Gd2CuO4 (I4/mmm): theory against experiment

Lattice constant c. Calculations give 11.78 Å with PBEsol, 11.65 Å with LDA, 12.12 Å with RPBE, 11.79 Å with revPBE+D3, 12.02 Å with B3LYP, 11.86 Å with HSE06, 11.84 Å with r2SCAN+U, 11.86 Å with r2SCAN, 11.86 Å with PBE0, 11.97 Å with PBE, 11.8 Å with r2SCAN+rVV10, 12.15 Å with BLYP, 12.08 Å with revPBE and 11.81 Å with r2SCAN0. Measurements give 11.878 Å (diffraction).